TiWO5 in Pmn21, (100) surface, 9.4 Å film by WC => electron affinity 5.59 eV
Sn₃TeSe₅, freestanding sheet by HSE06@PBE (remark: doubtful) => E_vac − E_VBM 6.15 eV
PdBr₂ in R3̄m by LDA => average volume per atom 22.1 Å^3/atom; vs observed: PdBr2 (C2/c): volume 27.39 Å³/atom (diffraction)
ZnCd₃S₄ in P4̄3m by PBEsol => E_mix (ref. CdS and ZnS, both F4̄3m) 9.808 meV atom⁻¹
β-Si₃N₄ in P6₃/m, (0001) face, 4.4 Å thin film by optB88-vdW (remark: doubtful: it includes the strain energy of another functional's geometry) => surface energy 3.10 J m-2; vs observed: Si3N4 (phase not stated): mean surface energy 1.8 J/m² (clean powder surface)
GeSi2C2Sn in Cm, (010) surface, 5.2 Å film by PBE => surface energy 1.33 J m-2
Ba₂LaNbO₆ in C2/m, (010) face, 9.1 Å thin film by PBEsol => electron affinity 2.89 eV
InAl4P3As2 in Cm, neutral P vacancy (next to 3 Al and 1 In), 30-atom cell by SCAN (remark: doubtful) => total spin moment per cell 0.333 μ_B, largest atomic spin magnetic moment 0.030 μ_B
PbSnSSe in P3m1, (11-20) surface, 4.1 Å film by PBEsol => electron affinity 3.52 eV
CdI2-type SnSe₂, freestanding sheet, number of layers: 1 by PBE+D3 => E_vac − E_VBM 5.96 eV
BaCaF₄ in R3̄m, (112̄0) face, 8.3 Å thin film by PW91 (remark: doubtful: it includes the strain energy of another functional's geometry) => surface energy 0.31 J m-2
wurtzite MgTe, neutral magnesium vacancy defect, 36-atom supercell at -0.75% (0001) epitaxial strain by PBEsol+D3 (remark: doubtful) => total spin moment per cell 1.999 μ_B
Bi2O2Se in I4/mmm, neutral Bi vacancy, 25-atom cell, from the pure elements by PBEsol (remark: doubtful) => formation energy 4.58 eV
InGa₄P₃As₂ in R3m by PBE => average volume per atom 23.1 Å^3/atom
Cd₄S₃Se in Cm by optB88-vdW => E_form -0.75 eV per atom
LaBiScAlO₆ in I4̄ by SevenNet-0 (machine-learned potential) => average volume per atom 12.2 Å^3/atom